Simulation summary

formula	symmetry	case	functional	remark	net moment [μB per atom]	lab value
SrBiFeSnO6	R3	fixed SrBiFeTiO6 cell	DFT (r2SCAN)	-	0.50	-
LaFe4Al8	I4/mmm	(001) in-plane biaxial strain of -2.25%	DFT (PBEsol)	-	0.40	-
Hf5Mn4Cu	P4/mmm	+1.2% [110] uniaxial strain	DFT (PBEsol)	doubtful	0.19	-
Mo4Co3Pt3	P3m1	-	DFT (r2SCAN)	-	0.51	-
BaV3O8	C2/m	(001) in-plane biaxial strain of +1%	DFT (r2SCAN)	-	0.08	-
Pd5Ni2Sb	I4/mmm	-	DFT (r2SCAN)	-	0.27	-
NpSe	Fm-3m	-	DFT (r2SCAN)	-	2.22	-
SrCuTeO6	P312	-	rSCAN	-	0.11	-
TaFePt2	I4/mmm	parallel spins	WC	-	0.58	-
CaCo2AsP	I4mm	-	AM05	-	0.22	-
VPt2S6	R-3	↑↓↑↓ spin stacking of (10-11) planes	hybrid DFT (HSE06)	-	0.00	-
ordered NiMo0.75W0.25O4	C2	-	LAK	-	0.33	-
L10 CoNi	P4/mmm	started as P4/mmm	r²SCAN+SOC	-	1.27	CoNi (alloy, Fm-3m): saturation moment per atom = 1.235 μB (magnetic induction)
ZrVO4	P2/c	ferromagnetic configuration	HLE17	-	0.17	-
LaVO3	Imma	-	DFT (PBEsol)	-	0.00	-
UPtSn	F-43m	-	hybrid DFT (HSE06)	-	0.70	-
BaMn2Pb2	I4/mmm	fixed BaMn2Sn2 cell	HSEsol	-	0.00	-
YMnC2	Cmcm	collinear uudd ordering	HSEsol	-	0.00	-
MoAu4	C2/m	-	rMS-RPBEl	-	0.00	-
CdNiO2	Pmmm	-	hybrid DFT (HSE06)	-	0.00	-
SmBi2O4Cl	P4/mmm	-	PBEsol+U	-	0.62	-
C14H10Br4FeS9	P-1	pressure: 4 GPa	BEEF-vdW	doubtful: the cell isn't fully relaxed	0.13	-
ZnGd3O	R-3m	fixed MgGd3O cell	DFT (r2SCAN)	-	0.00	-
CeBiTe	P4/nmm	(100) in-plane biaxial strain of -4.5%	r²SCAN+SOC	doubtful: the cells may be in different spin or electronic states, so their differences needn't come from the stated change	0.26	-